DFT results

Calculations on Ag3PSe4 [P-43m] with PET-MAD-S 1.6 (machine-learned potential) (remark: without LO-TO splitting) yield a highest zone-center phonon of 362 cm⁻¹.

Calculations on Mg3CdZn2S6 [No. 8] with DFT-r2SCAN yield an electron effective mass of 0.24 electron masses.

With TPSS, we obtain for InSb (+0.8% biaxial strain in the (110) plane) an energy relative to the unstrained cell of 0.646 meV/atom and a mean in-plane stress, positive in tension of 0.583 GPa.

With DFT-r2SCAN, we obtain for BaPdBN [P4/nmm] (on the lattice of CaPdBN) a mean distance to the nearest neighbour of 1.863 Å and a mean distance from the Ba site to its 5 nearest neighbours of 2.658 Å.

With DFT-r2SCAN, we obtain for MgCd2Zn2O5 [P1] (-3% biaxial strain in the (001) plane) a longest distance from Zn to its first shell of neighbours of 1.996 Å and a strain normal to the (001) plane of 4.923 %.

Calculations on NaMg2InSe4 [No. 40] with DFT-PBEsol yield an electron effective mass of 0.16 electron masses.

With DFT-r2SCAN, we obtain for Ti6TeS [Amm2] (Amm2 order with 67% unlike pairs) a formation energy of -0.62 eV per atom.

Calculations on Zr5GaSn2 [No. 140] with DFT-PBEsol yield a formation energy of -0.65 eV per atom.

Calculations on SnReS2Se2 [P-3m1] with DFT (LDA) (remark: doubtful: it includes the strain energy of another functional's geometry) yield a formation energy of -0.21 eV per atom.

Calculations on Pb2NiWO6 [No. 12] with DFT-r2SCAN yield an electron effective mass of 0.93 electron masses.

With rev-vdW-DF2, we obtain for gamma-SeO2 [No. 26] a theoretical band gap of 3.40 eV.

With DFT-PBEsol, we obtain for IrCo5 [No. 189] a magnetic moment of 1.32 μB per atom.

Calculations on Nb2CoNiSi2 [No. 166] with DFT-HSE06 yield a formation energy of 0.01 eV per atom.

Calculations on Au4Ag4Cd [No. 139] with DFT-PBEsol yield a density of states within about 0.2 eV of the Fermi level of 0.274 states/eV per atom.

Calculations on Kr [No. 225] (+2% biaxial strain in the (111) plane) with r2SCAN+D3(BJ) yield a volume of 47.8 Å³ per atom.

With vdW-DF2, we obtain for GaGeSb [No. 164] a volume of 31.2 Å³ per atom.

With SG4, we obtain for Hf2InTe4 [No. 10] a density of states within about 0.2 eV of the Fermi level of 0.411 states/eV per atom.

Calculations on AsIn2AlO6 [No. 146] with CHGNet 0.3.0 (machine-learned potential) yield a volume of 12.8 Å³ per atom.

Calculations on AuPd5Sn6 [No. 164] with DFT-r2SCAN yield a formation energy of -0.44 eV per atom.

Calculations on Ir2VAl [No. 225] with DFT-PBEsol yield a density of states within about 0.2 eV of the Fermi level of 1.167 states/eV per atom, a mean Fermi velocity of 1.787 10⁵ m/s, a spin polarisation near the Fermi level of 72.85 % and a largest spin moment on one atom of 1.204 μB.

Calculations on AsO2 [No. 53] with rev-vdW-DF2 yield a density of states within about 0.4 eV of the Fermi level of 0.044 states/eV per atom, a shear modulus (Hill average) of 22.47 GPa, a Young's modulus (Hill average) of 57.58 GPa and a Poisson's ratio (Hill average) of 0.281.

With PET-OMAD-S (machine-learned potential), we obtain for As2Sb2Se3Te3 [No. 10] (remark: doubtful: it includes the strain energy of another functional's geometry) a formation energy of -0.11 eV per atom.

Calculations on CsGaSe3 [No. 9] with DFT-HSE06 yield a volume of 35.4 Å³ per atom. Experimentally, CsGaSe3 (P21/c) has a volume of 32.34 Å³/atom (diffraction).

Calculations on CaTaNO2 [P4/mmm] with DFT-r2SCAN yield an electron effective mass of 0.40 electron masses.

With DFT-HSE06, we obtain for PtZr3S6Se2 [No. 166] (+1.6% uniaxial strain along [0001], other dimensions held) a theoretical band gap of 1.11 eV.

Calculations on SnPtSSe3 [No. 6] with r2SCAN+D3(BJ) yield a bulk modulus of 41 GPa.

Calculations on Na2O [No. 227] (-1% biaxial strain in the (111) plane) with r2SCAN0 yield a theoretical smallest direct gap of 3.212 eV, an energy relative to the unstrained cell of 0.571 meV/atom and a mean in-plane stress, positive in tension of -0.211 GPa.

With PET-OMat-S (machine-learned potential), we obtain for ZnMg4Se2Te3 [No. 12] (remark: without LO-TO splitting) a highest zone-center phonon of 243 cm⁻¹.

Calculations on PdAu2Zn5 [No. 139] with DFT-r2SCAN yield a volume of 14.8 Å³ per atom.

Calculations on CsClF6 [No. 166] with DFT-r2SCAN (remark: doubtful) yield a hole mass (harmonic mean over directions) of 6.358 m_e.

With DFT-PBEsol, we obtain for Ru7Co3 [P-6m2] a lattice constant a of 2.653 Å, a lattice constant c of 20.54 Å, a density of 11.73 g/cm³ and a mean distance to the nearest neighbour of 2.540 Å.

With DFT (LDA), we obtain for F [No. 166] (at 8 GPa) (remark: doubtful) a hole mass (harmonic mean over directions) of 2.520 m_e.